Formula; Space group; System; Method; Remark; Calculated optical band gap energy [eV]; measured
tetragonal CsAuCl3 perovskite; I4/mmm; on the r2SCAN+rVV10 structure; r2SCAN+rVV10 with independent particles and HSE06's gap, where absorption reaches 1 per μm; -; 1.03; -
Tl2TeI6; P21/c, #14; at the r2SCAN+rVV10 geometry; G0W0 and the Wannier-Mott model, for the lowest exciton, which may be dark or indirect; with the binding by the Wannier–Mott model; 2.16; optical gap = 1.47 eV (optical)
Bi2Fe4O9; Pbam; on the r2SCAN+U structure; r2SCAN+U with independent particles and HSE06's gap, where absorption reaches 1 per μm; -; 3.72; optical gap = 2.13 eV (mullite-type, powder, direct transition, calcined above 873 K, diffuse reflectance)
Sm2Mn3Sb4S12; C2/m; on the r2SCAN structure; r2SCAN with independent particles and HSE06's gap, where absorption reaches 1 per μm; "by direct transitions alone, 0.37 eV above the indirect gap; 4f levels left out"; 2.07; optical gap = 1.5 eV
jalpaite Ag3CuS2; -; single point on the r2SCAN geometry; r2SCAN with independent particles and HSE06's gap, where absorption reaches 1 per μm; -; 1.55; band gap = 1.05 eV (tetragonal, 298 K, direct, approximate value)
MnPSe3; R-3, #148; at the r2SCAN+rVV10 geometry; r2SCAN+rVV10 with independent particles and HSE06's gap, where absorption reaches 1 per μm; -; 2.46; band gap = 2.29 eV (295 K, optical transmission)
Na2SrGeS4; R3c; on the r2SCAN structure; r2SCAN with independent particles and HSE06's gap, where absorption reaches 1 per μm; -; 3.95; band gap = 3.8 eV (powder, optical absorption edge)
alpha-CoI2; P-3m1, #164; using the Hubbard-U-corrected r2SCAN-rVV10 structure; r2SCAN+U+rVV10 with independent particles and HSE06's gap, where absorption reaches 1 per μm; -; 2.92; -
olivine-type Mg2GeSe4; -; single point on the r2SCAN geometry; G0W0 and the Wannier-Mott model, for the lowest exciton, which may be dark or indirect; estimated for the indirect exciton, with the direct one at 3.04 eV, and with the binding by the Wannier–Mott model; 2.90; band gap = 2.02 eV (orthorhombic, single crystal)
GdFeO3-type BaZrS3; -; at the r2SCAN+rVV10 geometry; G0W0 and the Wannier-Mott model, for the lowest exciton, which may be dark or indirect; with the binding by the Wannier–Mott model; 2.03; band gap = 1.73 eV (perovskite, direct, UV-Vis and photoluminescence)
ZnAl2O4 spinel; -; single point on the r2SCAN geometry; r2SCAN with independent particles and HSE06's gap, where absorption reaches 1 per μm; -; 6.00; -
La2O2Te; I4/mmm, #139; single point on the r2SCAN geometry; G0W0 and the Bethe-Salpeter equation, for the lowest exciton, which may be dark or indirect; estimated for the indirect exciton, with the direct one at 3.68 eV; 3.11; -
Ba2V4Te3O18; C2/c; on the r2SCAN structure; r2SCAN with independent particles and HSE06's gap, where absorption reaches 1 per μm; -; 4.25; -
CaNb2O6; Pbcn; on the r2SCAN structure; r2SCAN with independent particles and G0W0's gap, where absorption reaches 1 per μm; by direct transitions alone, 0.12 eV above the indirect gap; 5.91; -
orthorhombic LaInO3; Pnma; on the r2SCAN structure; r2SCAN with independent particles and HSE06's gap, where absorption reaches 1 per μm; -; 4.74; -
strontiofluorite (SrF2); -; single point on the r2SCAN geometry; r2SCAN with independent particles and HSE06's gap, where absorption reaches 1 per μm; by direct transitions alone, 0.10 eV above the indirect gap; 9.12; -